YSc2N3 [C2/m], +1.5% uniaxial strain along [010] / LDA / mean atomic volume 12.0 Å³/atom
Fe2O3 [R-3c], +2% biaxial strain in the (0001) plane / PBEsol / spin polarization P close to the Fermi level -98.43 % / maximum site-projected spin moment 0.942 μ_B / mean in-plane stress (negative in compression) 6.641 GPa; vs observed: unstrained Fe2O3 (α, R-3c): ordered moment 4.9 μB (for Fe)
Ag3Hg3Sn2 [Pmm2] / PBE+SOC / average DOS within approximately ±0.2 eV of the Fermi level 0.385 states/eV per atom
VPtS2Se2 [C2/m] / HSEsol / calculated band gap E_g 0.00 eV
TiO2 [P3221] / PBEsol (remark: doubtful) / hole effective mass (harmonic mean over directions) 1.679 m0; vs observed: TiO2 (anatase, I41/amd): hole mass 0.8 m_e
ordered Mg0.25Cd0.25Zn0.5O [Amm2] / MACE-MPA-0+D3(BJ) (machine-learned potential) (remark: without LO-TO splitting) / highest phonon wavenumber at q = 0 (without LO–TO splitting) 565 cm^-1
Zr3GeO8 [Pmmm] / rigid-ion Morse (force field) (remark: without LO-TO splitting) / highest phonon wavenumber at q = 0 (without LO–TO splitting) 1015 cm^-1
ordered Ge0.5Si2.5N4 [I-4], +3% biaxial strain in the (001) plane / PBE+D3 / calculated smallest valence-to-conduction band gap at the same k-point 3.591 eV
Bi4PO4I [C2/m] / PBEsol / enthalpy of formation -0.92 eV/atom
wurtzite CdTe / r²SCAN (remark: without LO-TO splitting) / highest phonon wavenumber at q = 0 (without LO–TO splitting) 143 cm^-1; vs observed: CdTe (F-43m): highest zone-centre phonon 141 cm⁻¹ (Raman scattering)
PdPtCo2O4 [C2/m], +3% uniaxial strain along [001] / PBE / mean atomic volume 10.7 Å³/atom
In4Se3S [P3m1] / r²SCAN+D3(BJ) / electron effective mass m* 0.14 m0